* delafossite LaCuO2 (space group R-3m), -2.4% biaxial strain in the (0001) plane: DFT-HSE06 a-axis length 3.743 Å, c-axis lattice parameter 17.34 Å, calculated density 5.552 g/cc, mean NN distance 1.962 Å, distance from lanthanum to the closest atom in its first coordination shell 2.415 Å, maximum distance from La to its first-shell neighbors 2.415 Å; vs experiment: unstrained LaCuO2 (R-3m): a = 3.83, c = 17.1 Å (diffraction)
* rhombohedral lanthanum aluminium oxide (space group R-3c), +1.2% uniaxial deformation along [1-100]: DFT-r2SCAN a-axis length 5.411 Å, c-axis lattice parameter 13.09 Å, calculated density 6.472 g/cc, mean NN distance 2.029 Å, distance from oxygen to the closest atom in its first coordination shell 1.901 Å, maximum distance from O to its first-shell neighbors 1.919 Å; vs experiment: unstrained LaAlO3 (perovskite, R-3c): density = 6.532 g/cm³ (from unit-cell volume); unstrained LaAlO3 (pseudocubic, R-3c): a = 3.788 Å (single crystal, pseudocubic cell)
* Ti6N2O (space group P-31m): DFT-r2SCAN a-axis length 5.168 Å, c-axis lattice parameter 4.767 Å, calculated density 4.988 g/cc, mean NN distance 2.097 Å
* Mg3N2 (space group P63/mmc): DFT-HSE06 a-axis length 3.454 Å, c-axis lattice parameter 12.06 Å, calculated density 2.689 g/cc, mean NN distance 2.064 Å, distance from nitrogen to the closest atom in its first coordination shell 1.994 Å, maximum distance from N to its first-shell neighbors 2.212 Å; vs experiment: Mg3N2 (Ia-3): density = 2.712 g/cm³ (298 K)
* stannous sulfide (SnS) (space group P3m1), ε_biax = +1.5% in the (0001) plane: r²SCAN+rVV10 a-axis length 3.809 Å, calculated density 4.475 g/cc, mean NN distance 2.633 Å, distance from tin to the closest atom in its first coordination shell 2.633 Å, maximum distance from Sn to its first-shell neighbors 2.633 Å, strain perpendicular to the (0001) plane -1.809 %; vs experiment: unstrained SnS (herzenbergite, Pnma): density = 5.16 g/cm³ (measured specific gravity)
* beta-silyl rubidium: DFT-HSE06 a-axis length 4.979 Å, calculated density 2.060 g/cc, mean NN distance 1.826 Å, conventional-cell β 109.5 °, average distance from Si to its 3 nearest neighbors 1.540 Å
* HfZr3Cu2 (space group P4mm): DFT-r2SCAN a-axis length 3.202 Å, c-axis lattice parameter 11.19 Å, calculated density 8.386 g/cc, mean NN distance 2.838 Å
* AgInSe2 (space group R-3m): DFT-r2SCAN a-axis length 3.963 Å, c-axis lattice parameter 19.90 Å, calculated density 7.005 g/cc, mean NN distance 2.805 Å, distance from selenium to the closest atom in its first coordination shell 2.784 Å, maximum distance from Se to its first-shell neighbors 2.869 Å; vs experiment: a = 3.947, c = 19.884 Å (α-NaFeO2 type, 300 K, metastable high-pressure phase at 1 bar); AgInSe2 (chalcopyrite, I-42d): density = 5.8 g/cm³
* tetragonal WO3 (space group P4/ncc): DFT-r2SCAN a-axis length 5.221 Å, c-axis lattice parameter 7.947 Å, calculated density 7.110 g/cc, mean NN distance 1.818 Å, maximum distance from O to its first-shell neighbors 1.896 Å; vs experiment: a = 5.288, c = 7.863 Å (diffraction); WO3 (P21/c): density = 7.16 g/cm³ (crystalline, approximate)
* CdZn3Hg2S5Se (space group Cm), ε_biax = +3.6% in the (001) plane: DFT-HSE06 a-axis length 18.36 Å, lattice parameter b 4.155 Å, c-axis lattice parameter 7.850 Å, calculated density 5.418 g/cc, mean NN distance 2.462 Å, distance from mercury to the closest atom in its first coordination shell 2.551 Å
* LaScNi2Sn2 (space group P-3m1): DFT-r2SCAN a-axis length 4.444 Å, c-axis lattice parameter 7.345 Å, calculated density 7.119 g/cc, mean NN distance 2.753 Å, distance from lanthanum to the closest atom in its first coordination shell 3.334 Å, maximum distance from La to its first-shell neighbors 3.673 Å
* LaPdMnGe2 (space group I-4m2): DFT-r2SCAN a-axis length 4.283 Å, c-axis lattice parameter 10.66 Å, calculated density 7.565 g/cc, mean NN distance 2.695 Å, distance from manganese to the closest atom in its first coordination shell 2.557 Å, maximum distance from Mn to its first-shell neighbors 2.557 Å
* CsRbMg2Bi2 (space group P4mm): DFT-r2SCAN a-axis length 5.006 Å, c-axis lattice parameter 8.997 Å, calculated density 5.046 g/cc, mean NN distance 3.282 Å
* C15 NbCr2: DFT-r2SCAN a-axis length 6.914 Å, calculated density 7.914 g/cc, mean NN distance 2.585 Å, distance from niobium to the closest atom in its first coordination shell 2.866 Å, maximum distance from Nb to its first-shell neighbors 2.994 Å; vs experiment: a = 6.99 Å, density = 7.76 g/cm³
* In3Ga2Al2P7 (space group R3m): DFT-r2SCAN a-axis length 3.995 Å, c-axis lattice parameter 68.73 Å, calculated density 3.958 g/cc, mean NN distance 2.401 Å
* Na2Ga2OSe3 (space group C2), +1% uniaxial strain along [010]: DFT-r2SCAN a-axis length 10.36 Å, lattice parameter b 6.449 Å, c-axis lattice parameter 6.161 Å, calculated density 4.074 g/cc, mean NN distance 2.202 Å, distance from selenium to the closest atom in its first coordination shell 2.396 Å